First-principles data

1. BePt<sub>2</sub>Si in Fm-3m: optB88-vdW N(E) within ~0.2 eV of E<sub>F</sub> 0.444 states/eV per atom, average band velocity magnitude at E<sub>F</sub> 7.307 10⁵ m/s
2. LiNaO<sub>6</sub>Ta<sub>2</sub> in R3, ε = +3% along [1-100], all other strain components zero: PBEsol CBM effective mass 0.68 mₑ
3. CoFe<sub>2</sub>Ge<sub>2</sub>Mn in P3m1: MACE-MPA-0 (machine-learned potential) arithmetic mean of the Voigt and Reuss shear moduli 72.50 GPa, VRH Young's modulus 187.5 GPa, c<sub>11</sub> 283.3 GPa, c<sub>12</sub> 114.5 GPa, c<sub>13</sub> 72.37 GPa, c<sub>33</sub> 277.4 GPa
4. IrRu in R-3m, in the unit cell of RuNi: SCAN computed band gap 0.0 eV
5. MnNi<sub>3</sub>Pt<sub>3</sub>Ru in P4mm, +3% (001) biaxial strain, out-of-plane dimension fixed: PBE average nearest-neighbor distance ⟨d<sub>NN</sub>⟩ 2.638 Å, shortest center-to-vertex distance in the Ru coordination polyhedron 2.617 Å, longest Ru bond length in the first coordination shell 2.854 Å
6. CrO<sub>6</sub>W in P4/mmm: PBE magnetization M 0.0 μB/atom
7. Cd<sub>3</sub>Se<sub>2</sub>Te in Cmc2<sub>1</sub>, (010) plane strained biaxially by -1%: r²SCAN computed direct gap E<sub>g</sub>,dir 0.755 eV
8. W3MoSe8 in Pmm2, +3.6% uniaxial strain along [010]: PBE (remark: doubtful) CBM effective mass 0.78 mₑ
9. hexagonal Li<sub>3</sub>P in P6<sub>3</sub>/mmc, (11-20) plane strained biaxially by -0.5%: PBE computed band gap 0.7 eV
10. AlAsB<sub>2</sub>P<sub>2</sub> in P3m1, +1.2% strain applied along the [0001] axis: PBE (remark: without LO-TO splitting) top zone-centre optical mode 724 cm⁻¹
11. ScTe in P6<sub>3</sub>/mmc: SCAN atomic volume 25 A^3/atom; vs expt.: volume = 24.71 Å³/atom (293 K, diffraction)
12. HfMn<sub>4</sub>Zr in P6<sub>3</sub>mc, ferromagnetic order: PBE (remark: doubtful) formation energy per atom -0.2 eV atom⁻¹
13. O<sub>4</sub>TiZr in P-4m2: PBEsol+U computed band gap 2.8 eV; vs expt.: O4TiZr (alloy, Pbcn): band gap = 3.65 eV (diffuse reflectance at room temperature)
14. Al<sub>3</sub>AsPSb in P3m1: B3PW91 computed band gap 1.6 eV
15. F<sub>2</sub>P<sub>2</sub>PtRh in P3m1, under 1.5 GPa pressure: revPBE N(E) within ~0.2 eV of E<sub>F</sub> 0.380 states/eV per atom
16. Ge<sub>2</sub>Ta in P6<sub>2</sub>22: PW91 N(E) within ~0.2 eV of E<sub>F</sub> 0.383 states/eV per atom
17. C<sub>4</sub>RuSc<sub>3</sub> in Immm, (001) plane strained biaxially by -2%: PBEsol N(E) within ~0.2 eV of E<sub>F</sub> 0.340 states/eV per atom, energy difference ΔE with respect to the unstrained lattice 12.39 meV per atom, average in-plane stress (tensile positive) -9.161 GPa
18. Co<sub>2</sub>Fe<sub>3</sub>Ni<sub>2</sub> in Cm, (010) plane strained biaxially by +4.5%: EAM (force field) energy difference ΔE with respect to the unstrained lattice 37.21 meV per atom, average in-plane stress (tensile positive) 10.57 GPa
19. MoN<sub>2</sub>Si in P3m1: PET-OMat-S (machine-learned potential) atomic volume 11 A^3/atom
20. AsBrHg<sub>2</sub> in P3m1: MACE-MPA-0 (machine-learned potential) atomic volume 33 A^3/atom
21. Ba8As4OH2 in I4/mmm, +0.5% uniaxial strain along [001]: PBEsol energy difference ΔE with respect to the unstrained lattice 0.172 meV per atom, σ (uniaxial, tension positive) 0.371 GPa
22. GeO<sub>4</sub>Si in Fmmm, under 6 GPa pressure: HSE06@PBE computed direct gap E<sub>g</sub>,dir 6.010 eV
23. C<sub>2</sub>MoSi in P3m1, -1.5% strain applied along the [0001] axis: PBEsol N(E) within ~0.2 eV of E<sub>F</sub> 0.323 states/eV per atom, average band velocity magnitude at E<sub>F</sub> 3.411 10⁵ m/s, energy difference ΔE with respect to the unstrained lattice 3.224 meV per atom, σ (uniaxial, tension positive) -5.909 GPa
24. LiMg in P-6m2, (10-10) plane strained biaxially by -1.5%: PBEsol N(E) within ~0.2 eV of E<sub>F</sub> 0.475 states/eV per atom, average band velocity magnitude at E<sub>F</sub> 8.148 10⁵ m/s, energy difference ΔE with respect to the unstrained lattice 1.511 meV per atom, average in-plane stress (tensile positive) -0.707 GPa